Simulation summary

Formula & Space group & Case & Functional & Remark & Result & experiment \\
\hline
Ge & Pm$\bar{3}$n & - & DFT (r2SCAN) & - & mass per unit volume 6.272 g cm⁻³; nearest-neighbor distance averaged over all atoms 2.758 Å; cell length a 5.358 Å; average first-shell bond length around the Ge site 3.087 Å & Ge (Fd-3m): density = 5.323 g/cm³ (at STP) \\
MgB$_2$Se$_4$ & I4/m & - & DFT (r2SCAN) & - & electron effective mass 0.49 m_e & - \\
K4WO5 & I4 & - & SevenNet-l3i5 (machine-learned potential) & without LO-TO splitting & ω$_{max}$(Γ) 766 cm^-1 & - \\
NiAgB$_2$Br$_8$ & P$\bar{3}$m1 & - & DFT (PBEsol) & - & magnetic moment 0.08 μB per atom & - \\
Co$_2$FeSi & Fm$\bar{3}$m & - & vdW-DF & - & density of electronic states g(E) within roughly 0.2 eV on either side of the Fermi level 1.209 states/eV per atom; average band velocity magnitude at E$_F$ 1.983 10⁵ m/s; spin polarization near the Fermi level -69.20 %; largest local magnetic moment (spin contribution) 2.874 μ_B & ordered moment = 2.6 μB (L2_1 full Heusler, for Fe, 300 K, XMCD at L2) \\
Zr$_2$VCo$_2$Cu & P2$_1$/m & - & TM & doubtful: it includes the strain energy of another functional's geometry & ΔH$_f$ -0.21 eV atom⁻¹ & - \\
Pd$_3$SeS$_5$ & R3 & - & DFT (r2SCAN) & - & calculated bandgap 0.00 eV & - \\
SrSnS2 & Pmc21 & - & DFT (PBEsol) & without LO-TO splitting & ω$_{max}$(Γ) 252 cm^-1 & - \\
SrNiPt3S5O3 & Cm & - & DFT (PBEsol) & - & calculated bandgap 0.00 eV & - \\
YTi$_2$Ru$_3$ & P4/mmm & - & MS-B86bl & doubtful: it includes the strain energy of another functional's geometry & ΔH$_f$ -0.58 eV atom⁻¹ & - \\
Sc$_6$ZrTa & Pmm2 & - & rSCAN & - & density of electronic states g(E) within roughly 0.2 eV on either side of the Fermi level 1.350 states/eV per atom & - \\
Fe$_5$Al$_6$ & Immm & +1% (010) biaxial strain & DFT (r2SCAN) & - & density of electronic states g(E) within roughly 0.4 eV on either side of the Fermi level 0.681 states/eV per atom; spin polarization near the Fermi level -40.08 %; largest local magnetic moment (spin contribution) 2.180 μ_B & - \\